First-principles data

compound, symmetry, case, functional, remark, result, experiment
BaLaPd2P2(11-20) surface, P-3m1, 6.3 Å slab, DFT (r2SCAN), -, work function 3.38 eV, -
Y3NiIn3Si2, P31m, "neutral native Si interstitial (Si_{i}), calculated in a cell of 27 atoms", DFT (LDA), -, density of states within about 0.4 eV of the Fermi level 0.482 states/eV per atom, -
Sn2Si7C, R3m, -, hybrid DFT (HSE06), doubtful: it includes the strain energy of another functional's geometry, formation energy 0.25 eV per atom, -
YZrB4, P6/mmm, -, DFT (r2SCAN), -, volume 11.1 Å³ per atom, -
ordered In2.5Ga0.5NAs2, Cm, -, PET-OMAD-S (machine-learned potential), -, formation energy 0.04 eV per atom, -
Au2AlGaS4, I222, -, optB88-vdW, -, highest zone-centre vibration of the computed cell 446.3 cm⁻¹, -
Mg4Sn3, Immm, -, MACE-MPA-0 (machine-learned potential), -, formation energy -0.11 eV per atom, -
Ta2O5, Pmmn, "As substituting for O (site 1 of 3), 5% As", HISS, -, calculated widest gap near the Fermi level 2.105 eV; calculated gap between filled and empty levels 2.105 eV; net spin moment of the cell 1 μB; largest spin moment on one atom 0.469 μB, "undoped Ta2O5 (Amm2): band gap = 4.0 eV (powder, diffuse reflectance)"
Ti3Co(100) surface, Imm2, 7.1 Å slab, DFT (r2SCAN), -, density of states within about 0.2 eV of the Fermi level 1.219 states/eV per atom, -
Mo3S5Te, Cm, -, r2SCAN+SOC, -, calculated smallest direct gap 1.648 eV, -
Ir3Rh2Cu2, Imm2, -, DFT (r2SCAN), -, density of states within about 0.4 eV of the Fermi level 1.037 states/eV per atom, -
HfFe4Ge2, P42/mnm, "neutral Hf on the Fe site (HfFe), relative to the pure elements, supercell of 28 atoms", PET-OMat-S (machine-learned potential), -, formation energy 0.54 eV, -
PbCd2Se3(010) surface, C2/c, 18.5 Å slab, r2SCAN+rVV10, -, electron affinity 4.11 eV, -
TaW2MoSe8, Cm, -, r2SCAN+D3(BJ)-ATM, -, density of states within about 0.4 eV of the Fermi level 0.253 states/eV per atom, -
Si2C, I-4m2, "(100) surface, 8.1 Å film", DFT (PBEsol), -, surface energy 1.56 J/m², -
Zr2GaN, P63/mmc, "neutral Ga interstitial, 32-atom cell, from the pure elements", hybrid DFT (HSE06), doubtful: it includes the strain energy of another functional's geometry, formation energy 0.15 eV, -